First-principles data

formula, symmetry, case, theory, remark, result, measured
Al₂AsSb, #160, -, DFT (PBEsol), -, softest optical mode frequency at q = 0 (negative if unstable) 42.24 cm^-1, -
Sn₃Ge₅Se₇Te, #6, -, rev-vdW-DF2, -, directionally averaged hole effective mass (harmonic mean) 0.358 mₑ, -
In₅Al₂N₇, #5, under biaxial strain of +1.6% in the (001) plane, GFN1-xTB (tight binding), -, volume per atom 16.0 Å^3/atom, -
C15 NbCr2, Fd-3m, +2% biaxial strain in the (111) plane, PET-OMat-S (machine-learned potential), -, volume per atom 14.2 Å^3/atom, unstrained NbCr2 (Fd-3m): volume = 14.13 Å³/atom (diffraction)
KTiPI, #160, -, MACE-MPA-0 (machine-learned potential), without LO-TO splitting, top zone-centre optical mode 285 cm^-1, -
InGaN₂, #156, -, DFT (PBEsol), -, volume per atom 13.4 Å^3/atom, -
TiTaC2, P4/mmm, -, DFT (PBE), -, "near-Fermi-level density of states (DOS, window half-width ≈ 0.2 eV) 0.301 states/eV per atom; mean Fermi velocity ⟨vF⟩ 6.730 10⁵ m/s", -
Si₅C₃, #215, under biaxial strain of -1.5% in the (001) plane, PET-OMat-S (machine-learned potential), -, softest optical mode frequency at q = 0 (negative if unstable) 250.3 cm^-1, -